formula & symmetry & system & theory & remark & result & measured \\
\hline
TiFeO3 & R3c & +1.5% biaxial strain in the (0001) plane & PET-OMat-S (machine-learned potential) & - & elastic strain energy 4.362 meV atom⁻¹; mean in-plane stress σ∥ (positive = tensile) 4.360 GPa & - \\
K2CuSbCl6 & No. 225 & - & r²SCAN & - & density 2.958 g/cm3; mean nearest-neighbor separation 2.715 Å; unit-cell parameter a 10.22 Å; average distance from the Cl site to its 2 nearest neighbors 2.556 Å & - \\
low quartz (SiO2) & - & ε_biax = +1% in the (0001) plane & PBEsol+D3(BJ) & - & cell volume per atom 12.6 Å3/atom & unstrained SiO2 (P3221): volume 12.55 Å³/atom (diffraction) \\
lanthanum yttrium telluride (LaYTe6) & No. 38 & ε_biax = +1.6% in the (001) plane & optB88-vdW & doubtful & density of states N(E) averaged over approximately EF ± 0.2 eV 0.290 states/eV per atom & - \\
indium aluminum magnesium oxide (InAlMgO4) & No. 160 & [11-20]–[0001] shear strain: +3% & HSE06+D4 & - & computed smallest valence-to-conduction band gap at the same k-point 4.243 eV & - \\
SnSi5C3Ge3 & No. 156 & - & WC & doubtful & density of states N(E) averaged over approximately EF ± 0.4 eV 0.276 states/eV per atom & - \\
magnesium tin selenide (MgSnSe2) & No. 123 & - & MACE-MPA-0 (machine-learned potential) & - & C44 16.26 GPa; Poisson's ratio (Voigt–Reuss–Hill average) 0.312; longitudinal sound velocity vl (polycrystalline) 3.975 km/s; vt (polycrystal) 2.080 km/s; elastic-constant Debye temperature TD 237.8 K & - \\
hexagonal-diamond Ge & No. 194 & ε_biax = -2.4% in the (10-10) plane & GGA-PBEsol & doubtful: the k-mesh, or the interpolation on it, may be too coarse & softest optical mode frequency at q = 0 (negative if unstable) 43.00 cm⁻¹ & - \\
magnesium titanium oxide (MgTi4O8) & No. 166 & - & r²SCAN & - & density of states N(E) averaged over approximately EF ± 0.4 eV 0.330 states/eV per atom & - \\
ordered Sn0.1Si0.4Ge0.5 & No. 8 & - & LAK & doubtful: it includes the strain energy of another functional's geometry & enthalpy of formation 0.08 eV per atom & - \\
rutile MgF2 & P42/mnm & - & HSEsol & - & computed E_gap 9.26 eV & band gap 12.0 eV \\
ordered GeTe0.5Se0.5 & - & freestanding sheet, εxx = +2%, other strain components zero, x ∥ shortest lattice vector & GGA-PBE & - & directionally averaged hole effective mass (harmonic mean) 0.324 m0; elastic strain energy 2.245 meV atom⁻¹; σ2D (uniaxial, tensile positive) 0.851 N/m & - \\
rock-salt AgCl & - & [110] axis strained uniaxially by +1.5% & PBEsol+D3 & - & average electron effective mass 0.25 m0 & unstrained AgCl (Fm-3m): electron mass 0.43 m_e (polaron) \\
niobium bismuth oxide (NbBiO5) & No. 9 & - & GGA-PBE & - & directionally averaged hole effective mass (harmonic mean) 2.289 m0 & - \\
MoSn3S8 & R-3m & +2.4% biaxial strain in the (0001) plane, other dimensions held & PET-MAD-S 1.6 (machine-learned potential) & - & elastic strain energy 7.247 meV atom⁻¹; mean in-plane stress σ∥ (positive = tensile) 1.948 GPa & - \\
lead zirconium oxide (Pb3Zr2O7) & No. 139 & - & GGA-PBE & - & density 8.197 g/cm3; mean nearest-neighbor separation 2.213 Å; unit-cell parameter a 4.184 Å; cell parameter along the c axis 21.20 Å; mean first-shell distance at the Pb site 2.859 Å & - \\
BiAuNiSn intermetallic & No. 156 & - & r²SCAN & - & cell volume per atom 21.1 Å3/atom & - \\
BaSrHfTiO6 & F-43m & - & SCAN & - & cell volume per atom 13.1 Å3/atom & - \\
TiSiO4 & No. 3 & -3.6% axial strain along [010] at fixed cross-section & SCAN & - & average electron effective mass 1.83 m0 & - \\
Co & No. 227 & - & GGA-PBEsol & - & net spin moment 1.70 μB per atom & Co (P63/mmc): saturation moment per atom 1.72 μB (bulk) \\
Pt2NiCu3 intermetallic & No. 164 & - & GGA-PBE & - & density of states N(E) averaged over approximately EF ± 0.2 eV 0.822 states/eV per atom; DOS spin polarization near EF -49.17 %; maximum spin magnetic moment on a single atom 0.706 μB & - \\
ordered AlP0.5As0.5 & No. 166 & ε_biax = +2% in the (0001) plane & r²SCAN & - & density of states N(E) averaged over approximately EF ± 0.2 eV 0.347 states/eV per atom; average band velocity magnitude at EF 6.452 10⁵ m/s & - \\
lanthanum platinum oxide (La4Pt3O10) & No. 139 & - & MACE-MPA-0 (machine-learned potential) & without LO-TO splitting & maximum zone-center phonon frequency (no LO-TO splitting) 583 cm⁻¹ & - \\
MgCdTe2 & P3m1 & - & GGA-PBE & doubtful & static dielectric constant κ 9.8 & - \\
AgCu2In intermetallic & No. 156 & - & GGA-PBEsol & - & unit-cell parameter a 2.918 Å; cell parameter along the c axis 8.528 Å; density 9.233 g/cm3; mean nearest-neighbor separation 2.590 Å & - \\
Mo2Se3Te & P3m1 & +1.2% biaxial strain in the (0001) plane & PBE+D3(BJ) & - & unit-cell parameter a 3.371 Å; cell parameter along the c axis 25.80 Å; density 7.278 g/cm3; mean nearest-neighbor separation 2.570 Å; minimum first-shell coordination distance d_min of Te 2.707 Å; first-shell Te bond distance (max.) 2.708 Å & - \\
InGaAl2N4 & P-42m & +0.5% biaxial strain in the (001) plane & r2SCAN+D3(BJ) & - & cell volume per atom 11.8 Å3/atom & - \\
lithium manganese mercury oxide (Li2Mn6HgO12) & No. 147 & - & PBE+U & - & maximum spin magnetic moment on a single atom 3.740 μB & - \\
VSn3S7Se & No. 156 & - & HSE03 & - & net spin moment 0.08 μB per atom & - \\
cubic CsPbF3 & No. 221 & +1.5% (001) biaxial strain, out-of-plane dimension fixed & DFT-LDA & - & elastic strain energy 4.186 meV atom⁻¹; mean in-plane stress σ∥ (positive = tensile) 1.983 GPa & - \\
Sc2InN3 & Immm & -1.2% biaxial strain in the (001) plane & PET-OMAD-S (machine-learned potential) & - & cell volume per atom 11.4 Å3/atom & - \\
lithium gold indium selenide (LiAuIn2Se4) & No. 82 & - & GGA-PBE & - & directionally averaged hole effective mass (harmonic mean) 0.182 m0 & - \\